* CdIn4P4Se [R3m], sheared by +3.6% between the [1-100] and [11-20] axes: DFT-PBEsol (remark: without LO-TO splitting) top zone-centre optical mode 323 cm-1
* HfZrCo2Zn [Imm2]: DFT-HSE06 (remark: without LO-TO splitting) top zone-centre optical mode 255 cm-1
* In2Al2N3As [Pm], under biaxial strain of -1% in the (001) plane: DFT-PBEsol (remark: without LO-TO splitting) top zone-centre optical mode 641 cm-1
* ordered Ga0.5Al0.5As0.75Sb0.25 [Fmm2]: PET-MAD-S 1.6 (machine-learned potential) (remark: without LO-TO splitting) top zone-centre optical mode 358 cm-1
* TiCuZnAl [Pmmm]: vdW-DF-C09 (remark: without LO-TO splitting) top zone-centre optical mode 372 cm-1
* MgCd3S4 [P-43m], -2.4% biaxial strain in the (001) plane: PET-OMat-S (machine-learned potential) (remark: without LO-TO splitting) top zone-centre optical mode 330 cm-1
* Y3Sc2GaN6 [P3m1]: DFT-PBEsol (remark: without LO-TO splitting) top zone-centre optical mode 604 cm-1
* IrPtCuAl [F-43m]: N12 (remark: without LO-TO splitting) top zone-centre optical mode 275 cm-1
* Mg2HfO4 [Fd-3m], 16 GPa: DFT-PBEsol (remark: without LO-TO splitting) top zone-centre optical mode 849 cm-1
* CaCd2Zn2Se5 [R3m]: PET-OMAD-S (machine-learned potential) (remark: without LO-TO splitting) top zone-centre optical mode 268 cm-1
* Ti2RhNi [P4/mmm], keeping the Sc2RhNi lattice: PET-OMat-S (machine-learned potential) (remark: without LO-TO splitting) top zone-centre optical mode 222 cm-1
* D022 TaAl3 [I4/mmm], +0.75% shear strain between [100] and [001]: PET-OMAD-S (machine-learned potential) (remark: without LO-TO splitting) top zone-centre optical mode 341 cm-1
* VCo3Al2 [P4/mmm], keeping the ZrCo3Al2 lattice: SevenNet-0 (machine-learned potential) (remark: without LO-TO splitting) top zone-centre optical mode 263 cm-1
* BaRh3Ge2 [P6/mmm]: DFT-PBEsol (remark: without LO-TO splitting) top zone-centre optical mode 262 cm-1
* PbClI [Pnma]: rVV10 (remark: without LO-TO splitting) top zone-centre optical mode 175 cm-1
* ordered LiSe0.75S0.25 [P3m1]: PBE0 (remark: without LO-TO splitting) top zone-centre optical mode 378 cm-1
* Ba2Al3Sn [Pmm2]: PET-OMat-S (machine-learned potential) (remark: without LO-TO splitting) top zone-centre optical mode 349 cm-1
* CaAg2Te2 [P-3m1]: AM05 (remark: without LO-TO splitting) top zone-centre optical mode 175 cm-1
* NbRhSn half-Heusler: DFT-HSE06 (remark: without LO-TO splitting) top zone-centre optical mode 227 cm-1
* MgZrAuAg [F-43m]: PBEsol+SOC (remark: without LO-TO splitting) top zone-centre optical mode 242 cm-1
* TiSiC2 [P-4m2], -1% uniaxial strain along [001]: MACE-MPA-0 (machine-learned potential) (remark: without LO-TO splitting) top zone-centre optical mode 628 cm-1
* NbTi2AlB [P4/mmm], keeping the HfTi2AlB lattice: DFT-PBEsol (remark: without LO-TO splitting) top zone-centre optical mode 708 cm-1
* In2Ga2P3Bi [Cmm2]: DFT-r2SCAN (remark: without LO-TO splitting) top zone-centre optical mode 317 cm-1
* CaMgSe2 [P4/mmm]: DFT-PBEsol (remark: without LO-TO splitting) top zone-centre optical mode 236 cm-1
* In2SnSTe2 [P3m1], keeping the In2GeSTe2 lattice: DFT-r2SCAN (remark: without LO-TO splitting) top zone-centre optical mode 166 cm-1
* MnGa2Se4 [I-4], -3.6% biaxial strain in the (001) plane: B3LYP (remark: without LO-TO splitting) top zone-centre optical mode 245 cm-1; vs experiment: unstrained MnGa2Se4 (I-4): highest zone-centre phonon = 255.3 cm⁻¹ (single crystal, 295 K, polarised Raman)
* ZrAuCuAl [F-43m]: EAM (force field) (remark: without LO-TO splitting) top zone-centre optical mode 203 cm-1
* GaAl5N6 [P31m]: DFT-PBEsol (remark: without LO-TO splitting) top zone-centre optical mode 719 cm-1
* cristobalite-type aluminum orthophosphate [I-4], ε_[100] = +2.25%, uniaxial: DFT-PBEsol (remark: without LO-TO splitting) top zone-centre optical mode 1104 cm-1
* NaCaLaBr6 [P3]: DFT-PBEsol (remark: without LO-TO splitting) top zone-centre optical mode 147 cm-1
* Li2CdSiSe4 [I-42m]: DFT-r2SCAN (remark: without LO-TO splitting) top zone-centre optical mode 439 cm-1
* BaTiN2 [P4/nmm]: DFT-r2SCAN (remark: without LO-TO splitting) top zone-centre optical mode 801 cm-1